Computed values

a-HfO<sub>2</sub> with a surface OH coverage of 6.7 per nm², reaction O-H* + Hf(MeCp)2Me(OMe) → O-Hf(MeCp)2(OMe)* + CH4 (Hf(MeCp)2Me(OMe) = methoxo(methyl)bis(methylcyclopentadienyl)hafnium) at a full inhibitor layer of butanethiol (bound by BuSH + OH* → C4H9S* + H2O; 3.3 per nm²), less one molecule per cell,, in-plane cell area 1.19 nm², pressure of the gas 10 Pa by transition-state theory on rev-vdW-DF2//r2SCAN+rVV10 (remark: not checked against measurements; one patch of a glass that a learned potential made; with estimated vibrations) => log10 of the surface reaction rate constant relative to the adsorbed state, k in s⁻¹, T = 250 °C 4.0
gas-phase dissociation CuMe → Cu + CH3 by CCSD(T)//ωB97X-D3(BJ) (remark: not checked against measurements) => bond dissociation energy (BDE) at 0 K 2.49 eV
gas-phase dissociation Rh(acac)(C4H6)⁻ → Rh(C4H6)⁻ + acac, acac: acetylacetonato, ligand: butadiene by ωB97M-V//ωB97X-D3(BJ) (remark: not checked against measurements; a ground state's spin is unsure) => dissociation energy (T = 0 K) 4.13 eV
amorphous SiO2, reaction Si-O + HCl → Si-Cl + H-O of one molecule with one Si-O bond, at one 1.62 Å bond picked as typical, with the attacked Si bonded to 4 O, and the leaving O to 2 Si at an angle of 142° to the bond by transition-state theory on r2SCAN+rVV10 (remark: not checked against measurements; a learned potential made the glass; may be several orders of magnitude too high; no tunnelling or back reaction) => log₁₀ of the elementary-step rate constant in s⁻¹ once the molecule has reached the bond, at 25 °C -22.6, lg r at 25 °C (reaction frequency r per bond in s⁻¹, gas uptake equilibrated at 1 bar) -24.0
amorphous InGaZnO4 (cooled at 270 K/ps), Zn atom (bonded to 4 O; 3.85 Å from the defect) at an O vacancy (charge +2; the missing O was bonded to 1 In, 1 Ga and 2 Zn; nearest metals In at 2.2 Å, Ga at 2.4 Å, Zn at 2.4 Å, Zn at 2.5 Å and In at 3.6 Å) by r²SCAN (remark: not checked against measurements; a learned potential made the glass; without the cell's charged background, about 0.2 eV higher per unit of positive charge; with the core hole its sign may differ) => Zn 1s BE shift (initial state only) vs. mean Zn BE of the defect-free film -0.57 eV, defect-induced initial-state shift in the Zn 1s binding energy of the same atom -0.13 eV
Al(C<sub>2</sub>H<sub>5</sub>)Br<sub>2</sub> adsorbate on Al<sub>3</sub>Ti(110), Al-terminated by optB88-vdW//rev-vdW-DF2 (remark: the same calculation in rev-vdW-DF2 missed its lab check; some starts fell apart, so it may be short-lived) => adsorbate binding energy (negative = attractive) -1.92 eV, formation energy ΔE<sub>f</sub> with respect to solid aluminum and gaseous HBr, CH<sub>4</sub> and H<sub>2</sub> -2.91 eV
CH<sub>3</sub>CNCH<sub>3</sub>* + O* → CH<sub>3</sub>NCCH<sub>2</sub>* + OH* step on the (10-11) surface of Ru by rev-vdW-DF2 (remark: this method missed its lab check) => activation energy E<sub>a</sub> (reference: reactants adsorbed separately) 1.18 eV
Al [Fm-3m], Rh on Al's site at the top of the slip by 1/6[11-2] on (111) by RPBE on r2SCAN geometries (remark: not checked against measurements) => E<sub>seg</sub> at the site nearest the fault plane, negative for binding 0.060 eV, E<sub>seg</sub> at the most stable site near the fault, negative for binding -0.047 eV
clean Si<sub>0.75</sub>Ge<sub>0.25</sub>(001)-(2×1) at the in-plane lattice constant of Si (−1.0% strain), reaction AsH3(g) → AsH2* + H* (dissociative adsorption) at the two atoms of one dimer (bare Ge and bare Ge), surface supercell of 2.36 nm² by HSE06-D3(BJ)//r2SCAN+rVV10 (remark: r2SCAN+rVV10 missed its lab check on barriers; one random arrangement of the alloy; the adsorbed state is at another site) => ΔE‡ (from the adsorbed state) 0.98 eV
HCl-adsorbed InP(110) (surface density 4.1 HCl nm⁻², no preadsorbed species), cell area 1.47 nm² by r2SCAN+rVV10 (remark: from a provisional projection) => mean ICOHP of the intact P–In back bonds before modification, for surface P bonded to 1 H of the added atoms -4.80 eV, ⟨ICOHP⟩ of intact P–In backbonds, after modification, surface P with 1 added H -4.46 eV
Ir [Fm-3m], unsupported (100) film with a thickness of 1.73 nm, made, 9-atomic-layer film with current flowing along [011] at 300 K by PBEsol + non-self-consistent spin-orbit coupling on rescaled r2SCAN geometries (remark: not checked against measurements) => width-normalized ballistic conductance 31.8 G₀/nm, ballistic conductance per unit cross-sectional area 1.43 ×10¹⁵ S/m², Sharvin conductance per unit area relative to the bulk value 0.735, bulk-normalized conductivity (CRTA, same τ as bulk) 0.593
hexagonal TiB<sub>2</sub> by RPBE => a 3.049 Å, c lattice constant 3.248 Å; vs experimental value: a = 3.031, c = 3.238 Å (diffraction)
amorphous ternary oxide containing indium and gallium in a mole ratio of 1 to 2, O atom (bonded to 2 In and 1 Ga; to 2 In and 2 Ga without the defect; 2.52 Å from the defect) at an O vacancy (charge +2; the missing O was bonded to 1 In and 2 Ga; nearest metals Ga at 1.7 Å, Ga at 1.9 Å, In at 2.2 Å, In at 3.2 Å and Ga at 3.5 Å) by r²SCAN (remark: not checked against measurements; a learned potential made the glass; without the cell's charged background, about 0.2 eV higher per unit of positive charge; with the core hole its sign may differ) => O 1s BE shift (initial state only) vs. mean O BE of the defect-free film 0.43 eV, defect-induced initial-state shift in the O 1s binding energy of the same atom 0.42 eV
Pca2₁ HfO<sub>2</sub> with 3.12% Ta on cation sites and 1.56% N on anion sites, relaxed lattice parameters and positions (zero stress), one Hf<sub>31</sub>TaO<sub>63</sub>N SQS, no configurational averaging by r2SCAN+rVV10 => effective CN of Ta 6.5, average length of bonds to Ta 2.058 Å, effective CN of Hf 6.8, average length of bonds to Hf 2.132 Å, effective CN of O 3.4, average length of bonds to O 2.129 Å
Ga-doped rocksalt AlN with 8.33% of the cation sites substituted, relaxed lattice parameters and positions (zero stress), one Al<sub>44</sub>Ga<sub>4</sub>N<sub>48</sub> SQS, no configurational averaging by LDA => lattice constant a 4.027 Å
hexagonal La<sub>2</sub>O<sub>3</sub> [P-3m1], cerium on the lanthanum site (Ce<sub>La</sub>) by r2SCAN with HSE06 band edges (remark: less sure for a partly filled d or f shell; r2SCAN misplaces the host's 4f levels; the host's gap may be too narrow; not checked against measurements) => (0/+) donor level above the valence band 3.10 eV, donor ionization energy (0/+) 2.18 eV